Calculated properties

We ran PBEsol+DMFT on Re2CoZn in P4mm (on the lattice of Mn2CoZn) and found that its maximum PM-phase persistent d-shell moment is 0.547 μ_B, its largest instantaneous d-shell magnetic moment is 1.508 μ_B and its quasiparticle mass enhancement factor m*/mb is 1.675. We ran PBEsol on TiCuAg in P6_3/mmc and found that its mean atomic volume is 14.6 Å3/atom. When WSnS2Se2 in P-3m1 is calculated with rVV10, the mean atomic volume is 22.5 Å3/atom. When Sn2Ge4SiC in Fmm2 (+2.4% uniaxial strain along [001]) is calculated with HSE03, the theoretical electronic band gap is 0.00 eV. We ran r2SCAN on rock-salt TaC in Fm-3m and found that its lattice parameter a is 4.469 Å, its crystal density is 14.36 g/cm3, its average nearest-neighbour interatomic distance is 2.234 Å and its avg. distance from C to its 6 NNs is 2.234 Å. When it is measured, a = 4.455 Å (face-centred cubic) and the density is 14.4 g/cm³ (face-centred cubic, theoretical density). We ran HSE06 on BeZnTe2 in Pmc2_1 (remark: doubtful: it includes the strain energy of another functional's geometry) and found that its ΔHf is -0.53 eV atom⁻¹. When La4RuCu in Cmmm is calculated with PET-OMat-S (machine-learned potential) (remark: without LO-TO splitting), the top zone-centre optical mode is 144 cm^-1. We ran rSCAN on Cd2HgZnTe4 in Pm and found that its theoretical electronic band gap is 0.64 eV. When In3Ga2B2P7 in R3m is calculated with PBEsol, the ΔHf is -0.02 eV atom⁻¹. When LaCoRh in Imma is calculated with PBEsol+DMFT (remark: not the ground state), the maximum PM-phase persistent d-shell moment is 0.855 μ_B, the largest instantaneous d-shell magnetic moment is 1.646 μ_B and the quasiparticle mass enhancement factor m*/mb is 2.265. When Sc2InSbTe6 in Cm is calculated with HSE06+D3(BJ), the theoretical direct band gap is 1.358 eV and the harmonic mean of the directional hole effective masses is 0.322 m_e. We ran PBEsol on ScInN2 in R-3m (remark: without LO-TO splitting) and found that its top zone-centre optical mode is 582 cm^-1. When Ru2Si3 in P-3m1 is calculated with r2SCAN, the N(E) within ~0.2 eV of EF is 0.500 states/eV per atom, the ħω_p (directional average) is 6.161 eV, the bare in-plane plasma frequency ωp,ab is 6.538 eV, the ħω_p,c is 5.327 eV, the product of resistivity and electron mean free path, averaged over directions is 8.796 10⁻¹⁶ Ω m² and the in-plane ρλ product is 7.973 10⁻¹⁶ Ω m². We ran TM on TaNbPt in Fmmm (remark: doubtful: it includes the strain energy of another functional's geometry) and found that its ΔHf is -0.40 eV atom⁻¹. We ran PBEsol on H4FeO2Br2 in C2/m and found that its mean atomic volume is 13.5 Å3/atom. When ordered Mg0.5Zn0.5O in P-6m2 (+2% biaxial strain in the (10-10) plane) is calculated with PET-OMat-S+D3(BJ) (machine-learned potential), the E(ε) − E(0) is 4.500 meV/atom and the mean in-plane stress σ∥ (positive = tensile) is 3.142 GPa. When fcc Rh is calculated with r2SCAN, the mean atomic volume is 13.8 Å3/atom. When Rh (Fm-3m) is measured, the volume is 13.75 Å³/atom (diffraction). When K2YCoO4 in Pm is calculated with HSE06, the crystal density is 4.012 g/cm3, the average nearest-neighbour interatomic distance is 2.089 Å, the lattice parameter a is 3.453 Å, the b-axis length is 5.558 Å, the unit cell dimension c is 6.270 Å and the β (conventional cell) is 93.81 °. We ran rev-vdW-DF2 on FePd2Cu in P4/mmm (-0.75% uniaxial strain along [001]) and found that its N(E) within ~0.2 eV of EF is 0.702 states/eV per atom, its average Fermi velocity is 4.272 10⁵ m/s, its spin polarization near EF is -55.41 %, its max. atomic spin moment ms is 2.958 μ_B, its E(ε) − E(0) is 0.194 meV/atom and its stress along the uniaxial loading direction (positive for tension) is -0.477 GPa. We ran HSEsol on VWCN in Pmn21 (on the lattice of NbWCN) and found that its theoretical electronic band gap is 0.00 eV. We ran optB88-vdW on Nb5Pb3 in Cmmm and found that its N(E) within ~0.2 eV of EF is 0.727 states/eV per atom. We ran r2SCAN on Cu2GaScTe4 in I-4 (on the lattice of Cu2GaAlTe4) and found that its theoretical direct band gap is 1.221 eV. When ordered CsAgSe0.5Te0.5 in P4mm is calculated with LDA, the ΔHf is -0.63 eV atom⁻¹. When Hf2VMoGa2 in P-4m2 is calculated with PET-OMat-S (machine-learned potential), the modulus of rigidity (Hill average) is 51.85 GPa, the isotropic Young's modulus in the Voigt–Reuss–Hill (VRH) scheme is 139.3 GPa, the elastic stiffness c11 is 176.3 GPa, the elastic stiffness c12 is 162.1 GPa, the elastic stiffness c13 is 94.14 GPa and the elastic stiffness c33 is 278.7 GPa. We ran MACE-MPA-0 (machine-learned potential) on Y2MnV3Al4C2 in Fmmm (remark: not the ground state) and found that its modulus of rigidity (Hill average) is 73.88 GPa, its isotropic Young's modulus in the Voigt–Reuss–Hill (VRH) scheme is 187.1 GPa, its Poisson's ratio (Voigt–Reuss–Hill average) is 0.266, its longitudinal wave velocity of the polycrystalline aggregate is 7.079 km/s, its polycrystalline transverse sound velocity is 3.996 km/s and its Debye characteristic temperature from elastic data is 531.0 K. When HfHgSe2 in R-3m (on the lattice of HfHgS2) is calculated with optB88-vdW, the theoretical electronic band gap is 0.00 eV. When In7P6Sb in R3m (+4.5% shear strain between [1-100] and [11-20]) is calculated with GFN1-xTB (tight binding), the E(ε) − E(0) is 3.415 meV/atom and the τ is 1.027 GPa. When Ti4InGeN2 in P-6m2 is calculated with SOGGA11, the mean atomic volume is 14.1 Å3/atom. When PdAl in Pmmn (on the lattice of NiAl) is calculated with v2-sregTM, the theoretical electronic band gap is 0.00 eV. We ran r2SCAN on wurtzite-derived BeSiN2 (+1.6% biaxial strain in the (001) plane, other dimensions held) and found that its lowest Γ-point phonon frequency excluding acoustic modes (imaginary reported as negative) is 304.0 cm^-1, its orientationally averaged electronic relative permittivity εr,∞ is 4.292 and its direction-averaged n(0) is 2.072. We ran TASK on Rb2CdThSe4 in P2/m and found that its effective mass of electrons is 0.57 m_e. We ran HSE06 on CaLaRh2 in Fm-3m and found that its lowest Γ-point phonon frequency excluding acoustic modes (imaginary reported as negative) is 80.12 cm^-1.